Calculated properties

## orthorhombic Cs2Se4TiZn (Fddd, orthorhombic)
HSE06 results
calculated lowest direct bandgap: 2.93 eV
calculated Eg (with SOC): 2.92 eV

## Sr2VF7 (P21/c)
HSE06 results
calculated lowest direct bandgap: 4.48 eV

## orthorhombic Cl5CsPb (Immm, orthorhombic)
r²SCAN+rVV10 results
calculated lowest direct bandgap: 1.53 eV
calculated Eg (with SOC): 1.39 eV

## triclinic Gd5Mo2O12 (P1, triclinic)
HSE06 results
calculated lowest direct bandgap: 1.70 eV

## orthorhombic HLi2PSr (Cmcm, orthorhombic)
HSE06 results
calculated lowest direct bandgap: 2.46 eV
calculated Eg (with SOC): 2.12 eV

## orthorhombic Br5CaK2Na (Cmc21, orthorhombic)
HSE06 results
calculated lowest direct bandgap: 5.44 eV
calculated Eg (with SOC): 5.29 eV
calculated spin-orbit-corrected direct band-gap energy: 5.29 eV

## orthorhombic Ce2OS2 (Pnma, orthorhombic)
HSE06 results
calculated lowest direct bandgap: 2.43 eV

## monoclinic Ca5S6Sn (C2/m, monoclinic)
HSE06 results
calculated lowest direct bandgap: 2.99 eV
calculated Eg (with SOC): 2.67 eV
calculated spin-orbit-corrected direct band-gap energy: 2.98 eV

## orthorhombic OS8 (Pca21, orthorhombic)
HSE06 results
calculated lowest direct bandgap: 3.29 eV
calculated Eg (with SOC): 3.19 eV

## tetragonal Br4Gd4Re (P4/ncc, tetragonal)
HSE06 results
calculated lowest direct bandgap: 0.53 eV

## monoclinic LaRbSe4Si (P21/m, monoclinic)
HSE06 results
calculated lowest direct bandgap: 3.04 eV
calculated Eg (with SOC): 2.84 eV

## monoclinic LiNaPr2Te4 (P2/m, monoclinic)
HSE06 results
remark: 4f levels left out
calculated lowest direct bandgap: 1.53 eV
calculated Eg (with SOC): 1.27 eV
calculated spin-orbit-corrected direct band-gap energy: 1.27 eV

## Na2ZrSiO5 (P21/c)
HSE06 results
calculated lowest direct bandgap: 5.74 eV
calculated Eg (with SOC): 5.74 eV

## monoclinic CrSe6Tl2Zr2 (C2/m, monoclinic)
r²SCAN+rVV10 results
calculated lowest direct bandgap: 0.23 eV
calculated Eg (with SOC): 0.08 eV

## trigonal CaH2S2 (P-3m1, trigonal)
HSE06 results
calculated lowest direct bandgap: 5.00 eV
calculated Eg (with SOC): 4.51 eV

## triclinic C18H10Cl2N2O2 (P-1, triclinic)
r²SCAN+rVV10 results
calculated lowest direct bandgap: 1.31 eV

## monoclinic Br6CeNaRb2 (P21/c, monoclinic)
HSE06 results
calculated lowest direct bandgap: 4.83 eV

## tetragonal Cs4I5K (I4/mmm, tetragonal)
HSE06 results
calculated lowest direct bandgap: 4.89 eV
calculated Eg (with SOC): 4.55 eV
calculated spin-orbit-corrected direct band-gap energy: 4.55 eV

## monoclinic KLiPO3F·H2O (P21/c, monoclinic)
HSE06 results
calculated lowest direct bandgap: 7.00 eV
calculated Eg (with SOC): 7.00 eV

## trigonal Cl8Ga2InTl (P-3, trigonal)
HSE06 results
calculated lowest direct bandgap: 4.60 eV
calculated Eg (with SOC): 4.34 eV
calculated spin-orbit-corrected direct band-gap energy: 4.43 eV

## tetragonal CaCdF8NaY (I-4m2, tetragonal)
HSE06 results
calculated lowest direct bandgap: 7.55 eV
calculated Eg (with SOC): 7.48 eV

## monoclinic F6InKRb2
HSE06 results
calculated lowest direct bandgap: 7.83 eV
calculated Eg (with SOC): 7.66 eV

## tetragonal AuBr7Fr2 (I4/mmm, tetragonal)
r²SCAN+rVV10 results
calculated lowest direct bandgap: 1.39 eV
calculated Eg (with SOC): 1.28 eV
calculated spin-orbit-corrected direct band-gap energy: 1.35 eV

## rhombohedral HfN2Zn (R-3m, rhombohedral)
r2SCAN results
calculated lowest direct bandgap: 2.46 eV
calculated Eg (with SOC): 1.52 eV

## CsBiMgTe3 (P21/m)
HSE06 results
calculated lowest direct bandgap: 2.24 eV
calculated Eg (with SOC): 1.21 eV
calculated spin-orbit-corrected direct band-gap energy: 1.35 eV

## triclinic B4F2H5NaO8 (P-1, triclinic)
r2SCAN results
calculated lowest direct bandgap: 6.94 eV

## Ruddlesden–Popper Cd2Cl7Cs3
HSE06 results
calculated lowest direct bandgap: 4.40 eV
calculated Eg (with SOC): 3.85 eV
experiment: Cd2Cl7Cs3 (Ruddlesden-Popper n=2, I4/mmm): optical gap 4.7 eV (nanostructure, diffuse reflectance UV-vis)

## monoclinic Cl5PaTl (C2/c, monoclinic)
HSE06 results
calculated lowest direct bandgap: 3.27 eV

## monoclinic N2OZr2 (Cm, monoclinic)
HSE06 results
calculated lowest direct bandgap: 2.97 eV
calculated Eg (with SOC): 2.68 eV

## orthorhombic CaMn2O6Sr (Cmmm, orthorhombic)
HSE06 results
calculated lowest direct bandgap: 2.04 eV

## orthorhombic CCl3F (Pbca, orthorhombic)
r²SCAN+rVV10 results
calculated lowest direct bandgap: 5.07 eV

## monoclinic Br8PuRbSr2 (P2/m, monoclinic)
HSE06 results
calculated lowest direct bandgap: 3.46 eV